Calculations on Mn2FeAl8 [Cmcm, No. 63] with r2SCAN yield a V/N of 14 Å3/atom.

Calculations on GeSb2Se7 [P-1] with r2SCAN+rVV10 yield a V/N of 29 Å3/atom.

With r2SCAN, we obtain for Co6PdPt [P4/mmm, No. 123] a V/N of 12 Å3/atom.

Calculations on SrFe6Sb [P-1, No. 2] with r2SCAN yield a V/N of 18 Å3/atom.

Experiment gives LiGaSe2 (Pna21) a volume of 22.98 Å³/atom (diffraction). Calculations on beta-NaFeO2-type lithium gallium selenide with HSE06 yield a V/N of 23 Å3/atom.

Calculations on Mn4PdPt3 [I4/mmm, No. 139] with BEEF-vdW yield a V/N of 15 Å3/atom.

With r2SCAN, we obtain for YSc2Ge [Cmcm, No. 63] a V/N of 24 Å3/atom.

With r2SCAN, we obtain for Mn2GaSi [P21, No. 4] a V/N of 13 Å3/atom.

With r2SCAN+rVV10, we obtain for Cu2Hg2SnSe5 [C2, No. 5] a V/N of 25 Å3/atom.

With r2SCAN, we obtain for Be2O(CN2) [P-4m2, No. 115] a V/N of 8 Å3/atom.

With r2SCAN+rVV10, we obtain for ZnMnCrTe3 [P3m1, No. 156] a V/N of 25 Å3/atom.

With r2SCAN+rVV10, we obtain for HfTaMoSe6 [P312] a V/N of 23 Å3/atom.

Calculations on BaCa2MnPHF4 [R3m] with r2SCAN yield a V/N of 17 Å3/atom.

With r2SCAN+U, we obtain for Ni2Rh2O5 [Pba2, No. 32] a V/N of 10 Å3/atom.

Calculations on Zn3ZrS5 [Pmn21] (no spin) with r2SCAN+rVV10 yield a V/N of 20 Å3/atom.

Calculations on Au2Ir2Te5 [C2/m] with r2SCAN+rVV10 yield a V/N of 24 Å3/atom.